When Cr4MnCaSe8 [No. 216] is calculated with MACE-MPA-0 (machine-learned potential), the VRH shear modulus G is 16.61 GPa, the VRH Young's modulus is 45.80 GPa, the C11 is 78.47 GPa, the C12 is 54.78 GPa, the C44 is 20.84 GPa and the Poisson's ratio (Hill) is 0.378.
We ran PET-OMAD-S (machine-learned potential) on ZnMgSeTe [No. 24] (at 8 GPa) and found that its lowest zone-center optical phonon frequency (negative if imaginary) is 24.02 cm^-1.
When ZnMgSi [No. 216] is calculated with LDA (VWN), the average DOS within approximately ±0.2 eV of the Fermi level is 0.179 states/eV per atom and the avg. Fermi velocity vF is 7.741 10⁵ m/s.
In the lab, unstrained TiO2 (anatase, I41/amd) shows a smallest direct gap of 3.98 eV (experiment quoted from earlier work). When titania(B) (uniaxial strain ε = +1.5% along [001]) is calculated with HISS, the theoretical direct band gap is 5.361 eV.
Experimentally, LaNbO4 (C2/c) has a highest zone-centre phonon of 803 cm⁻¹ (at room temperature, by Raman spectroscopy, on a polycrystal). When lanthanum niobate (LaNbO4) [No. 13] is calculated with PBEsol (remark: without LO-TO splitting), the top zone-centre optical mode is 773 cm^-1.
When Cu3Au-type Ir3V (in the TiIr3 lattice) is calculated with r2SCAN, the average nearest-neighbor distance ⟨dNN⟩ is 2.723 Å and the average V-site bond length (12 nearest neighbors) is 2.723 Å.
When InLuC3N6 [No. 161] is calculated with PET-MAD-S 1.6 (machine-learned potential), the VRH shear modulus G is 27.28 GPa, the VRH Young's modulus is 72.81 GPa, the maximum phonon frequency at Γ (simulation cell) is 2135 cm^-1, the excess enthalpy over a mechanical mixture of R-3c Lu2C3N6 and R-3c In2C3N6 is 4.526 meV/atom, the Poisson's ratio (Hill) is 0.335 and the longitudinal sound speed in the polycrystalline material is 5.104 km/s.
When unstrained Ag (Fm-3m) is measured, the band gap is 0 eV (a metal, no gap). When 4H-elemental silver [No. 194] (uniaxial strain ε = +1.2% along [11-20]) is calculated with HISS, the theoretical energy band gap is 0.00 eV.
When Fe2LiIO6 [No. 146] is calculated with vdW-DF2, the maximum site-projected spin moment is 3.646 μ_B.
We ran HSE06 on ZnMg6O7 [No. 139] ((110) biaxial strain, ε = +0.8%) and found that its theoretical energy band gap is 4.65 eV.
We ran CHGNet 0.3.0 (machine-learned potential) on In2AlCo4Ge [No. 47] ((001) biaxial strain, ε = +3%) (remark: without LO-TO splitting) and found that its top zone-centre optical mode is 258 cm^-1.
As measured, BaSi2 (P-3m1) has a volume of 25.20 Å³/atom (diffraction). When EuGe2-type barium disilicide is calculated with LDA, the V/N is 23.9 Å3/atom.